Calculated properties

* ordered HgS₀.₅Te₀.₅ in P4̄m2: Stillinger-Weber (force field) elastic constant C44 22.24 GPa, Poisson's ratio (Voigt–Reuss–Hill average) 0.354, longitudinal acoustic velocity (polycrystalline average) 3.022 km/s, transverse acoustic velocity v_T in polycrystalline form 1.435 km/s, Debye temperature derived from elastic moduli 156.3 K
* face-centered cubic palladium: DFT-PBE elastic constant C44 65.18 GPa; vs measured: C44 71.73 GPa (single crystal, 300 K)
* YbNi2SiGe in I4mm: PET-OMat-S (machine-learned potential) elastic constant C44 64.07 GPa
* Heusler LiAg₂In in Fm3̄m: PBE+D3(BJ) elastic constant C44 43.94 GPa, Poisson's ratio (Voigt–Reuss–Hill average) 0.374
* α-quartz germanium dioxide in P3₁21: PET-OMat-S (machine-learned potential) elastic constant C44 34.41 GPa, Poisson's ratio (Voigt–Reuss–Hill average) 0.210, longitudinal acoustic velocity (polycrystalline average) 4.295 km/s, transverse acoustic velocity v_T in polycrystalline form 2.601 km/s, Debye temperature derived from elastic moduli 351.8 K; vs measured: C44 37 GPa (single crystal, Brillouin scattering), longitudinal speed of sound 4.1 km/s (α-quartz, polycrystal), transverse speed of sound 2.55 km/s (α-quartz, polycrystal); GeO2 (amorphous): Poisson's ratio 0.21, Debye temperature 309 K (low-temperature limit)
* Na₃H₆PO₇ in R3: MACE-MPA-0 (machine-learned potential) elastic constant C44 20.63 GPa, Poisson's ratio (Voigt–Reuss–Hill average) 0.309, longitudinal acoustic velocity (polycrystalline average) 5.539 km/s, transverse acoustic velocity v_T in polycrystalline form 2.912 km/s, Debye temperature derived from elastic moduli 456.4 K
* ordered ScIn₀.₅Ga₀.₅Se₃ in R3: SevenNet-l3i5 (machine-learned potential) elastic constant C44 9.27 GPa, Poisson's ratio (Voigt–Reuss–Hill average) 0.340, longitudinal acoustic velocity (polycrystalline average) 3.257 km/s, transverse acoustic velocity v_T in polycrystalline form 1.602 km/s, Debye temperature derived from elastic moduli 182.8 K
* ScTaO4 in I41md: PET-OMat-S (machine-learned potential) elastic constant C44 93.33 GPa, Poisson's ratio (Voigt–Reuss–Hill average) 0.297, longitudinal acoustic velocity (polycrystalline average) 6.895 km/s, transverse acoustic velocity v_T in polycrystalline form 3.707 km/s, Debye temperature derived from elastic moduli 535.8 K
* Zr₅C₂N₃ in R3̄m: MACE-MPA-0 (machine-learned potential) elastic constant C44 180.7 GPa
* In3GaSe4 in P3m1: MACE-MPA-0+D3(BJ) (machine-learned potential) elastic constant C44 10.19 GPa
* In2Ga2AlAs5 in R3m: PET-MAD-S 1.6 (machine-learned potential) elastic constant C44 29.84 GPa
* hcp cobalt in P6₃/mmc: EAM (force field) elastic constant C44 92.73 GPa, Poisson's ratio (Voigt–Reuss–Hill average) 0.294, longitudinal acoustic velocity (polycrystalline average) 6.033 km/s, transverse acoustic velocity v_T in polycrystalline form 3.258 km/s, Debye temperature derived from elastic moduli 484.8 K; vs measured: C44 75.3 GPa (hcp, single crystal, 298 K), Poisson's ratio 0.31 (polycrystal, 295 K), longitudinal speed of sound 5.732 km/s, transverse speed of sound 3.037 km/s (hcp, polycrystal), Debye temperature 445 K (hcp)
* AlBP₂ in P6̄m2: PBE+D3(BJ) (remark: doubtful) elastic constant C44 7.25 GPa, Poisson's ratio (Voigt–Reuss–Hill average) 0.309
* PbB₂SnO₆ in R3̄: SevenNet-0 (machine-learned potential) elastic constant C44 32.31 GPa, Poisson's ratio (Voigt–Reuss–Hill average) 0.322, longitudinal acoustic velocity (polycrystalline average) 5.099 km/s, transverse acoustic velocity v_T in polycrystalline form 2.614 km/s, Debye temperature derived from elastic moduli 375.8 K
* B2 RuAl in Pm-3m, on the lattice of RuSi: DFT-PBE elastic constant C44 156.4 GPa, Poisson's ratio (Voigt–Reuss–Hill average) 0.291, longitudinal acoustic velocity (polycrystalline average) 7.308 km/s, transverse acoustic velocity v_T in polycrystalline form 3.967 km/s, Debye temperature derived from elastic moduli 565.4 K; vs measured: unstrained RuAl (Pm-3m): Poisson's ratio 0.28 (polycrystal, experimental column of Table 8)
* wurtzite mercury selenide in P6₃mc, at the lattice parameters of CdSe: DFT-PBE (remark: doubtful) elastic constant C44 10.13 GPa, Poisson's ratio (Voigt–Reuss–Hill average) 0.395, longitudinal acoustic velocity (polycrystalline average) 2.890 km/s, transverse acoustic velocity v_T in polycrystalline form 1.204 km/s, Debye temperature derived from elastic moduli 130.7 K; vs measured: unstrained HgSe (F-43m): Poisson's ratio 0.361 (isotropic average of measured elastic constants); unstrained HgSe (zincblende, F-43m): Debye temperature 151 K (from elastic constants, low-temperature limit)